DFT results

Rb2Na3TlO4 (#72) by r2SCAN meta-GGA => ρ_calc 4.41 g/cc, energy relative to the most stable decomposition products 85 meV per atom, energy of cohesion 3.04 eV per atom
CaMnCoSi2 (#129) by r2SCAN meta-GGA => formation energy -0.5 eV per atom
OsSbAs (#19) by r2SCAN meta-GGA => volume per atom 19 Å3/atom
RbKCN2 (#164) by r2SCAN meta-GGA => net spin moment 0.0 μB/atom
W2NiB2 (#139) by r2SCAN meta-GGA => shear elastic modulus 145 GPa, elastic modulus 366 GPa
tavorite-type Fe(SO4)(OH) (C2/c) by r2SCAN meta-GGA => volume per atom 11 Å3/atom
FeSO4 (#63) by GGA-PBEsol => volume per atom 11 Å3/atom; vs experimental value: FeSO4 (Pnma): volume = 11.81 Å³/atom (293 K, diffraction)
(H3O)VBr3 (P63) by r²SCAN+U => maximum on-site magnetic moment 2.57 Bohr magnetons, magnetisation μ0M 0.00 T, energy advantage of parallel spin alignment over the best alternative arrangement -65 meV per magnetic atom
K3Mo5O15 (#127) by r²SCAN+U => volume per atom 13 Å3/atom
Fr7Fe2Cl11 (#12) by r²SCAN+U+rVV10 => volume per atom 33 Å3/atom
V5Si3B (#193) by GGA-PBE => ρ_calc 5.34 g/cc, energy relative to the most stable decomposition products 3 meV per atom, energy of cohesion 5.85 eV per atom, electronic DOS g(EF) 0.63 per eV per atom
CdBr2 (#58) by r2SCAN meta-GGA => ρ_calc 5.12 g/cc, energy relative to the most stable decomposition products 47 meV per atom, energy of cohesion 2.26 eV per atom; vs experimental value: CdBr2 (R-3m): density = 5.19 g/cm³ (298 K), cohesive energy = 2.25 eV per atom (heats of formation)
half-Heusler ScNiBi (#216) by HSE06 hybrid DFT => calculated minimum direct band gap 1.33 eV
EuRuGa2 (Cmcm) by r2SCAN meta-GGA => energy advantage of parallel spin alignment over the best alternative arrangement 6 meV per magnetic atom
Na6Si2O7 (#1) by a learned potential, on a structure that the potential relaxed and DFT didn't => V_MLIP (MLIP-relaxed geometry, not DFT-relaxed) 12.58 Å3/atom, E_f (MLIP energy and geometry, not DFT-relaxed) -2.440 eV per atom, MLIP energy above competing phases (MLIP-relaxed structure, no DFT relaxation) 59 meV per atom; vs experimental value: Na6Si2O7 (phase not stated): formation enthalpy = -3632 kJ/mol, or -2.5095 eV/atom (298 K)
CsMnBr3 (#194) by r²SCAN+U => calculated energy gap 4.2 eV
HfBeB (P63/mmc) by r2SCAN meta-GGA => ρ_calc 9.78 g/cc, energy of cohesion 6.10 eV per atom, electronic DOS g(EF) 0.32 per eV per atom
NaVO2F2 (#4) by GGA-PBE => ρ_calc 2.94 g/cc, energy relative to the most stable decomposition products -56 meV per atom, energy of cohesion 5.11 eV per atom
KPb3BiO5 (P4/nmm) by HSE06 hybrid DFT => calculated minimum direct band gap 1.68 eV
Ba2BiSbO6 (R-3) by r2SCAN meta-GGA => high-frequency dielectric constant ε∞ (r2SCAN) 4.90
PbMg6O8 (#65) by r2SCAN meta-GGA => net spin moment 0.0 μB/atom
Na2AgBr3 (#129) by optB86b-vdW => ρ_calc 4.31 g/cc, energy relative to the most stable decomposition products 6 meV per atom
MnPO4·H2O (C2/c) by r2SCAN meta-GGA => shear elastic modulus 41 GPa, elastic modulus 103 GPa
K3Fe2Cl9 (#8) by r²SCAN+U+rVV10 => formation energy -1.6 eV per atom
CdSi4P4Te (#11) by r²SCAN+rVV10 => ρ_calc 3.29 g/cc, energy relative to the most stable decomposition products 41 meV per atom, energy of cohesion 3.93 eV per atom
EuCuScTe3 (#63) by the Hubbard-I limit (on PBEsol, with multiplets scaled to measurement) => valency of the f-element ion within the Hubbard-I approximation 2
FeOBr (#14) by r²SCAN+rVV10 => formation energy -1.2 eV per atom
NiMnO3 (R3c) by r²SCAN+rVV10 => volume per atom 9 Å3/atom
Ca3Fe3O8 (#8), double counting: following, kelvin: 600 by PBEsol+DMFT at 600 K, paramagnetic => PM-phase electronic gap within DMFT 0.5 eV, max. long-lived local moment mz (DMFT, PM phase) 4.6 Bohr magnetons, largest single-axis instantaneous local moment from dynamical mean-field theory 4.62 Bohr magnetons
KCoF4 (#62) by r²SCAN+U => volume per atom 15 Å3/atom
Cu3AuZn4 (#229) by r2SCAN meta-GGA => volume per atom 13 Å3/atom
CsReO2F4 (#8) by r²SCAN+rVV10 => ρ_calc 5.04 g/cc, energy relative to the most stable decomposition products 10 meV per atom, energy of cohesion 4.74 eV per atom